Calculated properties

HSEsol predicts that BaZrO3 (I4/mcm, no. 140) has a cell volume per atom of 14 Å^3/atom. In the lab, BaZrO3 (Pm-3m) shows a volume of 14.73 Å³/atom (diffraction).
HSE06 predicts that TaSbO5 (C2, no. 5) has a cell volume per atom of 12 Å^3/atom.
r²SCAN+rVV10 predicts that AuRhS2 (R-3m, no. 166) has a cell volume per atom of 19 Å^3/atom.
r²SCAN predicts that PaV44 (I4/mmm, no. 139) has a cell volume per atom of 13 Å^3/atom.
r²SCAN predicts that NbW4 (I4/m, no. 87) has a cell volume per atom of 16 Å^3/atom.
r²SCAN gives LiTaO2 (P6_3/mmc, no. 194) a cell volume per atom of 9 Å^3/atom.
r²SCAN+rVV10 gives Co2As2TeSe (P21) a cell volume per atom of 17 Å^3/atom.
PBEsol predicts that alpha-Al2O3 (R-3c) has a cell volume per atom of 9 Å^3/atom. When it is measured, the volume is 8.47 Å³/atom (diffraction).
r²SCAN gives NiTi2Te4 (P21/m) a cell volume per atom of 24 Å^3/atom.
r²SCAN predicts that MgPtAu3ScO6 (P6_322, no. 182) has a cell volume per atom of 13 Å^3/atom.
r²SCAN gives MgHfN2 (I4_1/amd, no. 141) a cell volume per atom of 11 Å^3/atom.
r²SCAN+rVV10 predicts that Ta32Se5S8 (Imm2, no. 44) has a cell volume per atom of 18 Å^3/atom.
r²SCAN predicts that LiCuP2S6 (P4_2/m, no. 84) has a cell volume per atom of 22 Å^3/atom.
r²SCAN+U+rVV10 predicts that NiReAsO7 (P-3) has a cell volume per atom of 12 Å^3/atom.
r²SCAN+rVV10 predicts that CsNiGe2Te6 (P312, no. 149) has a cell volume per atom of 36 Å^3/atom.
HSE06 predicts that Be9Zn3As4Te6 (C222, no. 21) has a cell volume per atom of 20 Å^3/atom.
r²SCAN gives Y3PdAu (R3, no. 146) a cell volume per atom of 25 Å^3/atom.
r²SCAN gives Lu3HfV4O12 (Pm) a cell volume per atom of 11 Å^3/atom.
r²SCAN+rVV10 gives CsTi3O6 (Immm, no. 71) a cell volume per atom of 15 Å^3/atom.
r²SCAN+rVV10 predicts that CuInHfS4 (Imma, no. 74) has a cell volume per atom of 20 Å^3/atom.
r²SCAN+U predicts that BaMnP2O7 (P-1) has a cell volume per atom of 13 Å^3/atom.
r²SCAN predicts that InAl2P3 (Cmc2_1, no. 36) has a cell volume per atom of 22 Å^3/atom.
r²SCAN gives Ir3B (P6_3/mmc, no. 194) a cell volume per atom of 12 Å^3/atom.
r²SCAN gives LaCu4Al (Cmmm, no. 65) a cell volume per atom of 16 Å^3/atom.
r²SCAN predicts that SrMgSi2O6 (C2/c, no. 15) has a cell volume per atom of 12 Å^3/atom.
HSE06 gives LaHfTaO6 (P2_12_12_1, no. 19) a cell volume per atom of 13 Å^3/atom.
r²SCAN+rVV10 gives Bi3SbS6 (R-3m) a cell volume per atom of 26 Å^3/atom.
r²SCAN+rVV10 predicts that TlBO2 (Pnma) has a cell volume per atom of 15 Å^3/atom. In the lab, TlBO2 (P41) shows a volume of 15.91 Å³/atom (diffraction).
r²SCAN gives YTaN2 (P6_3/mmc, no. 194) a cell volume per atom of 12 Å^3/atom.
r²SCAN gives NaSr4SiS4 (Pban, no. 50) a cell volume per atom of 27 Å^3/atom.
r²SCAN gives Mo2GeC (P6_3/mmc, no. 194) a cell volume per atom of 13 Å^3/atom.
r²SCAN gives Fe2CoPd2 (I4/mmm, no. 139) a cell volume per atom of 13 Å^3/atom.